First-principles data

r²SCAN run on Al2PAs (space group R-3m) finished: mean atomic volume = 22 Å^3/atom
PBEsol run on GaAuSe₂ (space group C2) finished: mean atomic volume = 23 Å^3/atom
r²SCAN+SOC run on ZnAu₂SiS₂Se₂ (space group C2) finished: mean atomic volume = 22 Å^3/atom
r²SCAN run on InSb, +1.5% biaxial strain in the (111) plane finished: mean atomic volume = 36 Å^3/atom [experiment: unstrained InSb (F-43m): volume 33.85 Å³/atom (diffraction)]
r²SCAN run on W5Mo4 (space group I4/mmm), -3% biaxial strain in the (100) plane finished: mean atomic volume = 15 Å^3/atom
r²SCAN+SOC run on AlGaMgSeS₂Te (space group P1), +1.6% biaxial strain in the (001) plane finished: mean atomic volume = 26 Å^3/atom
PBEsol run on MoTiSi₄ (space group C2/m) finished: mean atomic volume = 14 Å^3/atom
LDA run on Zn₃MgNa₂Rb₂As₄ (space group Fmm2), at 4.5 GPa finished: mean atomic volume = 21 Å^3/atom
LDA run on half-Heusler NiLuSb (space group F-43m), at 2 GPa finished: mean atomic volume = 19 Å^3/atom [experiment: NiLuSb (F-43m) at ambient pressure: volume 20.04 Å³/atom (diffraction)]
HSE06 run on Zn₂Ba₂OSe₂F₂ (space group I4/mmm) finished: mean atomic volume = 19 Å^3/atom
r²SCAN+SOC run on AlGaAu₂Ca (space group I-4m2) finished: mean atomic volume = 20 Å^3/atom
PBEsol run on BaCa2SrTaNbO9 (space group P3m1) finished: mean atomic volume = 15 Å^3/atom